Calculated properties

[optPBE-vdW] BaAg2Ge2 (space group I4/mmm), (100) surface, 4.6 Å film: electron work function = 3.6 eV
[r2SCAN+rVV10] Ni₅Al₃(100) surface (space group Pbam, No. 55), 12.4 Å slab: surface energy σ = 2.7 J m-2
[DFT-r2SCAN] Ti3GaC (space group R-3m), Al substituting for Ga, 1 in 7: substitution energy = 0.2 eV
[N12] SrPbTi₂O₆ (space group P1̄, No. 2), Liᵢ× center, 40-atom supercell (remark: doubtful): net μ_spin per cell = 0.002 Bohr magnetons, largest single-site spin moment (m_max) = 0.000 Bohr magnetons
[DFT-PBEsol] MnPt₂Zn₈(001) surface (space group Immm, No. 71), 10.5 Å slab (remark: not the ground state): magnetic moment = 0.2 μB per atom
[optB88-vdW] Ta4SnC2P, (11-20) film, about 8 Å thick (on the ordered crystal's own axes), with Ge for the outermost Sn: computed electronic band gap = 0.0 eV
[DFT-r2SCAN] Hf3Mn2Pd (space group P4/mmm), (110) surface, 9.0 Å film (remark: doubtful: the cells may differ in a second way, such as a distortion that only some of them made, so their differences needn't come from the stated change): magnetic moment = 0.8 μB per atom
[DFT-PBEsol] Rb₂Ag₂HfTe₄ (space group C222, No. 21): E_form = -0.7 eV atom⁻¹
[DFT-r2SCAN] ordered Mg₀.₅Zn₀.₅Se (space group Pmc2₁, No. 26): hole conductivity effective mass (directional harmonic mean) = 0.457 m₀
[PET-OMat-S (machine-learned potential)] Cd₂HgSSeTe (space group C2, No. 5): transverse acoustic velocity v_T in polycrystalline form = 1.562 km s⁻¹, Θ_D (elastic) = 166.6 K
[DFT (LDA)] MgRuO₄ (space group Pnc2, No. 30), Ru_Mg× center, 24-atom simulation cell, with respect to the elemental phases (remark: doubtful: it includes the strain energy of another functional's geometry): energy of formation = 1.8 eV
[PBEsol+SOC] Ba₂SnTeS₆ (space group Pmn2₁, No. 31): hole conductivity effective mass (directional harmonic mean) = 0.857 m₀
[DFT-r2SCAN] LuPt2Si2 (space group P4/nmm), Hf substituting for Lu, 1 in 8: substitution energy = 1.3 eV
[r2SCAN+SOC] HfZrMoSi₂ (space group Cmmm, No. 65): density of states within about 0.4 eV of the Fermi energy = 0.343 states/eV per atom, Hf₂MoSi₂–Zr₂MoSi₂ mixing energy (P4/mbm endmembers as reference) = 0.842 meV/atom
[DFT-r2SCAN] Lu4NiGa12 (space group Im-3m): a = 8.390 Å
[DFT-PBEsol] YAuCuSi₂ (space group I4̄m2, No. 119): frequency of the lowest Γ-point optical mode (negative values denote imaginary frequencies) = 95.40 1/cm
[DFT-HSE06] HfPtNiIn (space group F-43m): computed electronic band gap = 0.0 eV
[r2SCAN+D4] Ga₉Al₆P₃As₁₀Te₂ (space group P1, No. 1), far configuration (remark: doubtful: the reference from which the result counts may be unsound): energy change ΔE on forming the pair from isolated defects = 0.002 eV
[DFT-HSE06] Fe8Al5ZnGe2 (space group Amm2), close pair: density of states within about 0.4 eV of the Fermi energy = 0.275 states/eV per atom, spin polarization ratio near the Fermi energy = -30.89 %, net μ_spin per cell = 30.61 Bohr magnetons, largest single-site spin moment (m_max) = 2.694 Bohr magnetons
[DFT-PBEsol] Ca3As2P (space group P-62m), neutral As-on-P antisite, 36-atom cell: density of states within about 0.4 eV of the Fermi energy = 0.119 states/eV per atom
[MACE-MPA-0 (machine-learned potential)] MgIrZn₂ (space group I4/mmm, No. 139): frequency of the lowest Γ-point optical mode (negative values denote imaginary frequencies) = 108.4 1/cm
[DFT-HSE06] Sc₂PdAg (space group P4/mmm, No. 123), V_Ag× center, 32-atom supercell: density of states within about 0.4 eV of the Fermi energy = 0.594 states/eV per atom
[DFT-HSE06] CdSiPAs (space group I2₁2₁2₁, No. 24): computed electronic band gap = 1.9 eV
[r2SCAN+D3(BJ)-ATM] Hf₂NbTe₆, ultrathin sheet: electron work function = 4.7 eV
[DFT-HSE06] SnInSbTe₄ (space group R3m, No. 160), ultrathin sheet, 2L (remark: doubtful): valence band maximum below the vacuum level = 5.5 eV
[PBEsol+DMFT] Fe3Pd5 (space group Cmmm): computed electronic band gap = 0.0 eV
[DFT-HSE06] Ni2CuAl5 (space group R3m), (11-20) surface, 4.2 Å film: density of states within about 0.2 eV of the Fermi energy = 0.460 states/eV per atom
[DFT-HSE06] V₃N₂(0001) surface (space group R3̄c, No. 167), 4.7 Å slab: density of states within about 0.2 eV of the Fermi energy = 0.322 states/eV per atom
[DFT-HSE06] CaPtP (space group P3̄m1, No. 164), V_Pt× center, 54-atom simulation cell, with respect to the elemental phases (remark: doubtful: it includes the strain energy of another functional's geometry): energy of formation = 1.9 eV
[DFT-r2SCAN] MnBi2Te4 (space group P-1) (remark: not the ground state): largest single-site spin moment (m_max) = 4.553 Bohr magnetons; vs measured: MnBi2Te4 (R-3m): ordered moment 4.04 μB (for Mn, 10 K, neutron powder diffraction)
[DFT-r2SCAN] Ga₂Al₃P₄As(010) surface (space group Imm2, No. 44), 3.9 Å slab: valence band maximum below the vacuum level = 6.0 eV
[r2SCAN+D3(BJ)] WMo3Se6Te2 (space group P-6m2), Sb substituting for Te, 1 in 6: a = 3.341 Å, cell length c = 26.72 Å, average of the 3 shortest interatomic distances from the doping site = 2.773 Å, relative change in volume per atom = -0.483 %